Calculated properties

Ni3CoSi8 [Pm-3m, #221] / DFT (r2SCAN) / total magnetic moment per atom 0.00 μ_B/atom
Sn2AlCuP4 [I-4, #82] / DFT (r2SCAN) / ρ_calc 4.26 g/cc / decomposition energy (negative if stable) 0 meV/atom / cohesion energy 3.72 eV/atom
Re2TiNi2TeO14 [P3, #143] / r²SCAN+U+rVV10 / ρ_calc 5.74 g/cc
Au6CuCa3Ge4 [Imm2, #44], (021) slab / DFT (r2SCAN) / surface energy 0.87 J/m2
GaAgSi3H2Br2Cl [P-1, #2] / HSE06 with spin-orbit coupling where it matters, averaged at 300 K, over all directions / HSE06 mean hole effective mass mh* 0.47 m_0
ZrGa2Te4 [R3m, #160] / hybrid DFT (HSE06) / calculated E_gap 0.00 eV
HgSiTe2 [I4/mcm, #140] / r²SCAN+rVV10 / total magnetic moment per atom 0.00 μ_B/atom
Ti3Y2O9 [Pnma, #62] / DFT (r2SCAN) / modulus of elasticity in shear 70 GPa / Young's modulus of elasticity 181 GPa
Sn2AsTe [R3m] / r²SCAN+rVV10 / total magnetic moment per atom 0.00 μ_B/atom
ScCsS2 [R-3m, #166], (10-11) slab / r²SCAN+rVV10 / surface energy 0.50 J/m2
Ni7Sc3B2 [Cmmm, #65] / DFT (r2SCAN) / bulk modulus 172 GPa
Mg2CaLi4Si2N6 [C2/m, #12], (100) slab / DFT (r2SCAN) / surface energy 1.21 J/m2
ThGa [I41/amd] / revTPSS / V/N 24.9 Å³ per atom; vs lab value: ThGa (Pnma): volume = 25.58 Å³/atom (diffraction)
diopside (MgCaSi2O6) / DFT (r2SCAN) / E_f -3.20 eV/atom; vs lab value: formation enthalpy = -3203.2 kJ/mol (diopside, 298 K)
Ag2SrGeS4 [Ama2, #40] / HSE06+D3 / total magnetic moment per atom 0.00 μ_B/atom
Ga6PdBa [P4/mmm, #123] / r²SCAN+rVV10 / bulk modulus 72 GPa
Na3PO4 [P213, #198] / hybrid DFT (HSE06) / calculated Eg (direct) 5.62 eV
CrGa3O6 [I-4m2, #119] / r²SCAN+U / modulus of elasticity in shear 82 GPa / Young's modulus of elasticity 212 GPa
Nb3HfO6 [R-3, #148] / hybrid DFT (HSE06) / calculated E_gap 2.00 eV
Bi2SiO5 [Cmc21] / DD-RSH-CAM with spin-orbit coupling / calculated difference between the lowest direct and fundamental band gaps (E_dir − Eg) in DD-RSH-CAM 0.00 eV
γ-InSe [R3m], neutral Se vacancy / r²SCAN+rVV10 / change in total cell magnetization due to one vacancy 0.00 μB
Pd4LaB [Pnma, #62], (013) slab / DFT (r2SCAN) / surface energy 1.45 J/m2
PtRbCs5Te2 [Amm2, #38] / r²SCAN+rVV10 / E_f -0.85 eV/atom
Ir3HfLa4O14 [R-3m, #166], (0001) slab / DFT (r2SCAN) / surface energy 1.18 J/m2
SnMo2Ti2C3 [P63/mmc, #194], (0001) slab / DFT (r2SCAN) / work function φ 4.72 eV
Hg10GeTcSe4S8 [Pc, #7] / r²SCAN+rVV10 / total magnetic moment per atom 0.00 μ_B/atom
W3V2O14 [P1, #1], scheme: MBD-FI, parts: layers / HSE06+MBD-FI (on r²SCAN+D4's structures) / E_exf (HSE06+MBD-FI) 27.5 meV Å⁻²
Ga4Ni24FeGe3 [Pm-3m, #221] / DFT (r2SCAN) / ρ_calc 9.22 g/cc / decomposition energy (negative if stable) 7 meV/atom / cohesion energy 4.60 eV/atom / density of states at the Fermi level 0.62 per eV per atom
Rb2(NO2)Br [Amm2] / HSE06+D3 / calculated E_gap 4.60 eV
Be2CuBS4 [Pmn21, #31], Ni substituting for Cu (Ni(Cu)) / the study of a defect (r²SCAN, against HSE06's band edges) / defect formation energy at mid-gap under the most favorable growth conditions 0.73 eV
Au3AgPd4Ni2 [C2/m, #12] / DFT (r2SCAN) / calculated E_gap 0.00 eV
Tl2La5 [C2/c, #15], (110) slab / DFT (r2SCAN) (remark: on (110), next to La) / activation barrier Ea for CH4(ads) dissociation calculated with the r2SCAN functional 0.69 eV / kinetic barrier to dissociative adsorption of CH4 gas with the r2SCAN meta-GGA 0.52 eV / adsorption energy ΔE_ads of CH4 dissociated into neighboring fragments, calculated with r2SCAN -1.07 eV / DFT-r2SCAN transition-state energy for bond cleavage in CH4 0.52 eV